Computed values

At the MACE-MPA-0 (machine-learned potential) level, Mn2NiMoO6 (#146) (remark: without LO-TO splitting) shows a top optical phonon of 590 cm⁻¹.
At the PET-OMAD-S (machine-learned potential) level, NbRu2 (P-6m2) shows a shear modulus (Hill average) of 55.85 GPa, a Young's modulus (Hill average) of 155.6 GPa, an elastic constant C11 of 328.3 GPa, an elastic constant C12 of 207.2 GPa, an elastic constant C13 of 175.2 GPa and an elastic constant C33 of 419.2 GPa.
According to DFT (r2SCAN), MgPb4Te4Se (#12) has a mean electron mass of 0.20 electron masses.
According to rSCAN, MgPb2SSe2 (Cmc21) has an energy of formation of -0.9 eV per atom.
At the PET-OMat-S (machine-learned potential) level, TiPtAg (I4mm) shows an energy of formation of -0.5 eV per atom.
According to DFT-PBEsol, K2MoCl4Br2 (#139) has a net moment of 0.2 μB per atom.
According to BEEF-vdW, AcSCl (#216) ((111) biaxial strain, ε = -0.5%) has an energy relative to the unstrained cell of 0.356 meV/atom and a mean in-plane stress, positive in tension of -0.328 GPa.
At the hybrid DFT (HSE06) level, CsCoO2 (#129) (remark: not the ground state) shows an energy of formation of -1.4 eV per atom.
At the r2SCAN+SOC level, barium zinc oxide (#152) (-1.2% strain applied along the [0001] axis) shows an energy relative to the unstrained cell of 0.681 meV/atom and a uniaxial stress, positive in tension of -1.084 GPa.
According to DFT (r2SCAN), CuNiP (#216) has a lattice constant a of 5.316 Å, a density of 6.773 g/cm³ and a mean distance to the nearest neighbour of 2.302 Å.
According to hybrid DFT (HSE06), SrBeSbH (P3m1) (+3% uniaxial strain along [0001]) has a volume of 19 Å³ per atom.
At the SCAN+rVV10 level, Pt2Au (I4/mmm) shows a density of states within about 0.2 eV of the Fermi level of 1.140 states/eV per atom and a mean Fermi velocity of 4.008 10⁵ m/s.
At the LDA+SOC level, face-centered cubic gold shows a theoretical band gap of 0.0 eV. When it is measured, the band gap is 0 eV (a metal, no gap).
According to PBEsol+SOC, Zr2TiRh (#123) has a density of states within about 0.2 eV of the Fermi level of 1.343 states/eV per atom.
According to DFT (r2SCAN), ordered Ti2BiSb2.5As0.5 (#38) ((010) biaxial strain, ε = +2.4%) (remark: without LO-TO splitting) has a top optical phonon of 251 cm⁻¹.
At the DFT-PBEsol level, Nb4N2SnS (#187) shows a lowest optical phonon at the zone centre (negative if imaginary) of 77.86 cm⁻¹.